VCd₂Cl₆ in R3̄, No. 148; PBE; density: 3.16 g/cm³; energy above competing phases: 2 meV/atom; cohesive energy: 2.89 eV/atom
KIBr₂ in Pnma, No. 62; r2SCAN+rVV10; calculated band gap: 2.23 eV
AlCoLi₃ in P4mm, No. 99; PBE; net moment: 0.02 μB/atom
thorium nitride iodide in P4/nmm, No. 129; r2SCAN+rVV10; density: 7.92 g/cm³; energy above competing phases: -370 meV/atom; cohesive energy: 6.26 eV/atom
TiLi₂GeO₅ in P1̄, No. 2; r2SCAN; density: 3.81 g/cm³; energy above competing phases: 37 meV/atom; cohesive energy: 5.37 eV/atom
antiperovskite lithium oxide chloride; HSE06; calculated least direct gap: 6.43 eV; density: 2.11 g/cm³; energy above competing phases: 29 meV/atom
MnBO₃ in R3̄, No. 148; PBE; density: 4.14 g/cm³; energy above competing phases: 28 meV/atom; cohesive energy: 5.88 eV/atom
ThRaBr₆ in C2/c, No. 15, gap: HSE06; the Bethe-Salpeter equation (on r2SCAN's bands); binding energy of the lowest singlet exciton by the Bethe-Salpeter equation: 1.659 eV; height of the lowest singlet exciton above the lowest triplet: 27.8 meV
ReV₃B₄ in Pmm2, No. 25; r2SCAN; density: 8.64 g/cm³; cohesive energy: 6.57 eV/atom; states at Fermi level: 0.42 per eV per atom
Hg₃PtCa₆ in Immm, No. 71; r2SCAN; volume: 28.7 Å³/atom
Ga₁₂IrY₄ in Im3̄m, No. 229; r2SCAN; net moment: 0.00 μB/atom
PbNaSbTe₃ in Cm, No. 8; r2SCAN+rVV10; volume: 32.3 Å³/atom
MoSi2-type Ti2Pd in I4/mmm; PBE; calculated band gap: 0.00 eV
antiperovskite ZnMn₃N; r2SCAN; volume: 12.3 Å³/atom; vs experiment: volume = 11.88 Å³/atom (diffraction)
Cu₂MgY₂ in P4/mbm, No. 127; r2SCAN; volume: 21.6 Å³/atom; vs experiment: volume = 21.76 Å³/atom (diffraction)
Sm4Mg13Ni4Cd3 in Amm2; r2SCAN (remark: 4f moments left out); net moment: 0.00 μB/atom